Simulation summary

| compound | space group | case | theory | remark | result | measured |
|---|---|---|---|---|---|---|
| ordered Sn0.125Ge0.875 | Amm2 | -1% uniaxial strain along [100] | PET-OMAD-S (machine-learned potential) | - | E_strained − E_unstrained 0.659 meV atom⁻¹; uniaxial stress (tension positive) -0.890 GPa | - |
| ordered Sn0.75Si0.25 | P-4m2 | -1.5% biaxial strain in the (100) plane | DFT (LDA) | - | E_strained − E_unstrained 4.824 meV atom⁻¹; average of the two in-plane principal stresses (tension taken as positive) -1.618 GPa | - |
| ruthenium nickel silicide RuNiSi2 | P21 | - | WC | - | calculated energy gap 0.00 eV | - |
| ordered In0.5GaAl0.5O3 | Cm | - | DFT-PBEsol | - | crystallographic density D_x 5.501 g/cm^3; ⟨d_NN⟩ 1.874 Å; lattice parameter a 10.94 Å; cell parameter along the b axis 3.271 Å; length of lattice vector c 6.683 Å; β (conventional cell) 107.7 ° | - |
| ordered Ba0.5Sr0.5Hf0.5Zr0.5O3 | F-43m | - | DFT-PBE | - | mean atomic volume 14.7 Å^3/atom | - |
| tantalum arsenide Ta5As4 | I4/m | on the lattice of Mo5As4 | DFT-PBE | - | D(E) averaged from about 0.2 eV below to about 0.2 eV above E_F 0.298 states/eV per atom | - |
| B2NP | P-3m1 | at 1 GPa | r2SCAN+rVV10 | - | calculated energy gap 0.00 eV | - |
| sinoite (Si2N2O) | - | -3% biaxial strain in the (010) plane | DFT-PBE | - | lattice parameter a 8.697 Å; cell parameter along the b axis 5.624 Å; length of lattice vector c 4.751 Å; crystallographic density D_x 2.864 g/cm^3; ⟨d_NN⟩ 1.662 Å; minimum first-shell coordination distance d_min of O 1.628 Å | Si2N2O (Cmc21): a = 8.843, b = 5.473, c = 4.835 Å (on the paper's own axes); unstrained Si2N2O (sinoite, Cmc21): density = 2.84 g/cm³ (calculated density) |
| ruthenium titanium vanadium oxide RuTiV2O8 | Cm | on the lattice of HfTiV2O8 | DFT-PBEsol | - | calculated energy gap 0.00 eV | - |
| tungsten chromium ruthenium boride WCrRuB2 | Pnnm | - | DFT-PBE | - | enthalpy of formation -0.37 eV atom⁻¹ | - |
| Sc5AlN6 | P31m | - | RPBE | doubtful: it includes the strain energy of another functional's geometry | enthalpy of formation -1.51 eV atom⁻¹ | - |
| Fe2CoNi | Cmmm | - | EAM (force field) | - | lowest zone-center optical phonon frequency (negative if imaginary) 85.92 cm⁻¹ | - |
| HfGeO4 | P-421m | - | DFT-PBE | - | θ_D from elastic constants 556.8 K | - |
| 1T-VTe2 | P-3m1 | - | vdW-DF-C09 | - | net magnetic moment μ 0.34 μB per atom | - |
| In2Al2O3S3 | R3 | at 15 GPa | RPBE | - | D(E) averaged from about 0.2 eV below to about 0.2 eV above E_F 0.166 states/eV per atom | - |
| ordered Hf0.75Zr0.25O2 | Amm2 | +1.6% biaxial strain in the (001) plane | DFT-PBE | - | lattice parameter a 3.655 Å; cell parameter along the b axis 7.308 Å; length of lattice vector c 10.42 Å; crystallographic density D_x 9.003 g/cm^3; ⟨d_NN⟩ 2.082 Å; minimum first-shell coordination distance d_min of O 2.077 Å | - |